Mn2ZnAs2 [#164] by rev-vdW-DF2 → cell volume per atom 18 Å³ per atom [experiment: volume = 19.13 Å³/atom (diffraction)]